DFT results

According to DD-RSH-CAM, MgB7 (magnesium heptaboride) [C2/m] has a computed max. energy gap near E_F of 2.223 eV and a computed energy gap between occupied and unoccupied states of 2.223 eV. As measured, MgB7 (Imma) has a band gap of 1.9 eV (single crystal, UV-vis spectroscopy).

According to HSE06, Cu(Zn) in Zn2CdS2Te [Imm2] (25% Cu) (remark: doubtful) has a computed max. energy gap near E_F of 1.269 eV, a total spin magnetic moment of the cell of 0.000 Bohr magnetons and a largest local spin magnetic moment μ_spin of 0.000 Bohr magnetons.

At the DD-r2SCANH level, neutral H(i) in Engel's salt (KMgH9C2O10) (46-atom cell) shows a computed max. energy gap near E_F of 7.623 eV, a computed energy gap between occupied and unoccupied states of 7.623 eV, a total spin magnetic moment of the cell of 1 Bohr magnetons and a largest local spin magnetic moment μ_spin of 0.703 Bohr magnetons.

At the LDA level, Cu(Zn) in ZnHgS2 [Pmc21] (1 in 8) shows a computed max. energy gap near E_F of 0.529 eV and a computed energy gap between occupied and unoccupied states of 0.000 eV.

At the PBEsol level, a neutral Sn-on-Ti antisite (next to 4 S and 2 Se) in a sheet of TiSnS3Se (36-atom cell) shows a computed max. energy gap near E_F of 0.325 eV and a computed energy gap between occupied and unoccupied states of 0.325 eV.

According to HSE06, neutral V(P) in HgBa2PSb [P-1] (30-atom cell) has a computed max. energy gap near E_F of 0.845 eV and a computed energy gap between occupied and unoccupied states of 0.000 eV.

At the HSE06 level, AlGaPAs [P3m1] shows a computed max. energy gap near E_F of 1.961 eV and a computed energy gap between occupied and unoccupied states of 1.961 eV.

At the DD-r2SCANH level, a neutral O vacancy in Ba5Au2O8 [I4/mmm] (30-atom cell) shows a computed max. energy gap near E_F of 3.019 eV and a computed energy gap between occupied and unoccupied states of 3.019 eV.

According to HSE06, neutral v(O) (site 1 of 5) in VBa2PO7 [Cm] (33-atom cell) has a computed max. energy gap near E_F of 2.707 eV, a computed energy gap between occupied and unoccupied states of 2.707 eV, a total spin magnetic moment of the cell of 2 Bohr magnetons and a largest local spin magnetic moment μ_spin of 1.267 Bohr magnetons.

According to HSE06, ZnHgSSe [Cm] has a computed max. energy gap near E_F of 0.705 eV and a computed energy gap between occupied and unoccupied states of 0.705 eV.

At the HSE06 level, Ga(Sc) (site 2 of 2) in AlSc2N3 [Pmmn] (1 in 16) shows a computed max. energy gap near E_F of 1.589 eV and a computed energy gap between occupied and unoccupied states of 1.589 eV.

At the HSE06 level, neutral V(O) in ZnMg3O4 [P-43m] (32-atom cell) shows a computed max. energy gap near E_F of 3.200 eV and a computed energy gap between occupied and unoccupied states of 3.200 eV.

According to TASK, Ga(Ge) in Sr3GeO5 [I4/mcm] (1 in 4) has a computed max. energy gap near E_F of 5.027 eV and a computed energy gap between occupied and unoccupied states of 0.000 eV.

At the GW (G0W0@r2SCAN) level, neutral V(B) in CaB2SnO6 [R-3] (40-atom cell) shows a computed max. energy gap near E_F of 2.744 eV and a computed energy gap between occupied and unoccupied states of 2.659 eV.

According to HSE06, a neutral Ni-on-La antisite in La2NiGeO6 [C2/m] (30-atom cell) (remark: not the ground state) has a computed max. energy gap near E_F of 2.099 eV, a computed energy gap between occupied and unoccupied states of 2.099 eV, a total spin magnetic moment of the cell of 7 Bohr magnetons and a largest local spin magnetic moment μ_spin of 1.734 Bohr magnetons.

At the HSE06 level, Bi(Pb) (site 1 of 3) in SnPb5Te6 [P-3m1] (1 in 15) shows a computed max. energy gap near E_F of 0.893 eV and a computed energy gap between occupied and unoccupied states of 0.000 eV.

At the optB86b-vdW level, Pt(Ca) in ilmenite-type calcium tin oxide (1 in 6) (remark: doubtful) shows a computed max. energy gap near E_F of 0.690 eV. As measured, undoped CaSnO3 (R-3) has a band gap of 4.4 eV (powder, optical absorption).

At the HSE06 level, cubic stannic oxide [Pa-3] shows a computed max. energy gap near E_F of 2.590 eV and a computed energy gap between occupied and unoccupied states of 2.590 eV. In experiments on SnO2 (rutile, P42/mnm), the band gap is 3.8 eV (powder, UV-vis-NIR diffuse reflectance).

According to HSE06, wurtzite InP [P63mc] has a computed max. energy gap near E_F of 1.446 eV and a computed energy gap between occupied and unoccupied states of 1.446 eV. When InP (P63mc) is measured, the band gap is 1.42 eV (nanostructure, 300 K, photoluminescence).

According to M05-2X, Ag(Mg) in Cr3InMg2S8 [R-3m] (1 in 4) (remark: not the ground state) has a computed max. energy gap near E_F of 1.781 eV, a computed energy gap between occupied and unoccupied states of 0.000 eV, a total spin magnetic moment of the cell of 17 Bohr magnetons and a largest local spin magnetic moment μ_spin of 3.203 Bohr magnetons.

At the HSE06 level, neutral Mn(Fe) in TaFeMn2O6 [R3] (40-atom cell) shows a computed max. energy gap near E_F of 1.549 eV, a computed energy gap between occupied and unoccupied states of 1.549 eV, a total spin magnetic moment of the cell of 21 Bohr magnetons and a largest local spin magnetic moment μ_spin of 4.332 Bohr magnetons.

According to LC-ωPBE, S(O) (site 7 of 8) in ZrSrP2O8 [P-1] (1 in 32) has a computed max. energy gap near E_F of 10.69 eV and a computed energy gap between occupied and unoccupied states of 10.69 eV.

At the GW (G0W0@r2SCAN) level, neutral V(O) (site 3 of 4) in SrSnO3 (strontium stannate) [C2221] (40-atom cell) shows a computed max. energy gap near E_F of 2.271 eV and a computed energy gap between occupied and unoccupied states of 2.271 eV. When undoped SrSnO3 (Pnma) is measured, the band gap is 4.0 eV (approximate value).

At the BLYP level, 3R-silver indium oxide shows a computed max. energy gap near E_F of 0.457 eV and a computed energy gap between occupied and unoccupied states of 0.457 eV. Experimentally, it has a band gap of 2.0 eV.

At the HSE06 level, Mg(Al) (site 3 of 3) in Al3Ga2In2As7 [Cm] (1 in 9) shows a computed max. energy gap near E_F of 1.055 eV and a computed energy gap between occupied and unoccupied states of 0.000 eV.

At the HSE06 level, Pb11HfO16 [C222] shows a computed max. energy gap near E_F of 2.288 eV and a computed energy gap between occupied and unoccupied states of 2.288 eV.

According to HSE06+D3(BJ), a neutral Sn-on-Pt antisite in Sn3Pt2S10 [P-3m1] (45-atom cell) has a computed max. energy gap near E_F of 1.381 eV and a computed energy gap between occupied and unoccupied states of 1.381 eV.

According to r2SCAN+rVV10, neutral v(F) in VMnInF6 [P312] (27-atom cell) has a computed max. energy gap near E_F of 0.985 eV and a computed energy gap between occupied and unoccupied states of 0.000 eV.

According to MS1, S(Se) (site 1 of 2) in AgLa5Se8 [I-4] (1 in 16) has a computed max. energy gap near E_F of 1.666 eV and a computed energy gap between occupied and unoccupied states of 1.666 eV.

According to LDA (VWN), Nb(Sb) in SnSb2Te4 [R-3m] (1 in 8) has a computed max. energy gap near E_F of 0.213 eV and a computed energy gap between occupied and unoccupied states of 0.000 eV.

At the HSE06 level, Cs4Au2AsBi [Amm2] shows a computed max. energy gap near E_F of 1.442 eV and a computed energy gap between occupied and unoccupied states of 1.442 eV.

According to PBE0@PBE, neutral V(Te) (next to 3 Cd and 1 Mg) in ZnCd3MgTe5 [Cm] (30-atom cell) has a computed max. energy gap near E_F of 2.368 eV and a computed energy gap between occupied and unoccupied states of 2.368 eV.